{"compound": "MAX-phase V2GeC", "method": "vdW-DF3-opt2", "V/N [A^3/atom]": 12}
{"compound": "zircon-type HoPO4", "method": "HSE06+D3", "V/N [A^3/atom]": 12, "observed": "volume 11.86 Å³/atom (diffraction)"}
{"compound": "MAX-phase AlCr2C", "method": "r2SCAN+D3", "remark": "in its own antiferromagnetic order", "net magnetization [μ_B/atom]": 0.0}
{"compound": "β-AlCo", "method": "PBE0", "m_spin(Co) [Bohr magnetons]": 1.33}
{"compound": "ZnCa2Si2O7", "space_group": "P-42_1m", "method": "r²SCAN", "unit cell dimension a [Å]": 7.810, "length of lattice vector c [Å]": 4.992, "observed": "a = 7.87, c = 5.01 Å (melilite type, tetragonal)"}
{"compound": "trirutile CoSb2O6", "method": "BLYP", "remark": "in its own antiferromagnetic order", "net magnetization [μ_B/atom]": 0.0}
{"compound": "SiS2-type BeCl2", "system": "on the r2SCAN+rVV10 structure", "method": "RPA", "cohesive energy per atom [eV per atom]": 3.51, "observed": "BeCl2 (phase not stated): cohesive energy 1058.1 kJ/mol (298.15 K, enthalpy of atomisation at 298 K)"}
{"compound": "calcium manganese oxide CaMn2O4", "space_group": "Pbcm", "method": "r2SCAN+rVV10", "longitudinal sound velocity [km/s]": 7.16, "shear wave velocity [km/s]": 4.13, "Debye temperature (ΘD) [K]": 617}
{"compound": "chalcopyrite CdGeAs2", "space_group": "I-42d", "method": "AM05", "formation energy [eV per atom]": -0.1, "observed": "formation enthalpy -64.8 kJ/mol, or -0.168 eV/atom"}
{"compound": "zinc-blende HgSe", "space_group": "F-43m", "method": "revTPSS", "unit cell dimension a [Å]": 6.196, "observed": "a = 6.07 Å (zinc blende, 300 K)"}
{"compound": "rutile ZnF2", "space_group": "P4_2/mnm", "method": "revPBE", "static relative permittivity": 9}
{"compound": "β-FeNaO2", "method": "HSEsol", "unit cell dimension a [Å]": 5.644, "lattice parameter b [Å]": 7.036, "length of lattice vector c [Å]": 5.345, "observed": "a = 5.672, b = 7.136, c = 5.377 Å (diffraction, on the paper's own axes)"}
{"compound": "Hg7InS6Cl5", "space_group": "P-1", "method": "rev-vdW-DF2", "V/N [A^3/atom]": 26, "observed": "volume 25.02 Å³/atom (293 K, diffraction)"}
{"compound": "C15 Pt2La", "method": "HSE", "net magnetization [μ_B/atom]": 0.0}
{"compound": "spinel Cr2HgSe4", "method": "PBE0", "unit cell dimension a [Å]": 10.820, "observed": "a = 10.753 Å (spinel, 298 K)"}
{"compound": "xenotime YPO4", "space_group": "I41/amd", "method": "HSEsol", "V/N [A^3/atom]": 12, "observed": "volume 11.90 Å³/atom (diffraction)"}
{"compound": "rock-salt ThC", "space_group": "Fm-3m", "method": "BEEF-vdW", "unit cell dimension a [Å]": 5.359, "observed": "a = 5.34 Å (fcc)"}
{"compound": "marcasite-type RuSb2", "space_group": "Pnnm", "method": "r2SCANh", "computed Eg [eV]": 0.6, "observed": "band gap 0.29 eV (marcasite, single crystal, electrical resistivity)"}
{"compound": "zirconium chloride ZrCl3", "space_group": "P6_3/mcm", "method": "rev-vdW-DF2", "unit cell dimension a [Å]": 6.357, "length of lattice vector c [Å]": 6.031, "observed": "a = 6.36 Å (β-TiCl3 type, X-ray diffraction)"}
{"compound": "β-FeSi2", "method": "optB88-vdW", "m_spin(Fe) [Bohr magnetons]": 0.00}
{"compound": "Al2Ca3Si3O12", "space_group": "Ia-3d", "method": "r²SCAN", "elastic tensor component C33 [GPa]": 325, "elastic tensor component C44 [GPa]": 104, "elastic tensor component C66 [GPa]": 104, "observed": "C44 102.9 GPa (grossular garnet, single crystal, 300 K)"}
{"compound": "L12 ZrRh3", "space_group": "Pm-3m", "method": "MS2", "formation energy [eV per atom]": -0.7}
{"compound": "CrLiGe2O6 pyroxene", "method": "LAK", "net magnetization [μ_B/atom]": 0.3}
{"compound": "zinc arsenide Zn3As2", "space_group": "P4_2/nmc", "method": "r²SCAN", "cohesive energy per atom [eV per atom]": 2.25}
{"compound": "α-Al2O3", "space_group": "R-3c", "method": "revPBE+D3", "bulk elastic modulus [GPa]": 238, "observed": "bulk modulus 253 GPa (corundum, isothermal, ruby, powder XRD)"}
{"compound": "ferrosilite (FeSiO3)", "space_group": "Pbca", "method": "GGA-PBEsol", "remark": "it relaxed far from the starting structure", "formation energy [eV per atom]": -2.0, "observed": "formation enthalpy -1195.2 kJ/mol (ferrosilite, 298.15 K)"}
{"compound": "RbH3Se2O6", "space_group": "P2_12_12_1", "method": "HSE", "computed lowest direct bandgap [eV]": 5.83, "observed": "optical gap 4.84 eV (single crystal, 293 K, optical absorption edge)"}
{"compound": "Fe2SiO4 olivine", "method": "BLYP", "formation energy [eV per atom]": -1.8, "observed": "formation enthalpy -2.19 eV/atom (298.15 K, HF solution calorimetry)"}
{"compound": "beta-pyrochlore Os2RbO6", "method": "GGA-PBEsol", "formation energy [eV per atom]": -1.3}
{"compound": "ThOS", "space_group": "P4/nmm", "method": "r2SCAN0", "computed Eg [eV]": 3.0, "observed": "band gap 2.22 eV (single crystal, single-crystal optical absorption)"}
{"compound": "delta-Y2S3", "method": "vdW-DF3-opt2", "formation energy [eV per atom]": -2.2, "observed": "formation enthalpy -1180 kJ/mol (298 K)"}
{"compound": "α-Sn2Pd", "method": "BLYP", "unit cell dimension a [Å]": 6.747, "length of lattice vector c [Å]": 25.656, "observed": "a = 6.491, c = 24.353 Å (diffraction)"}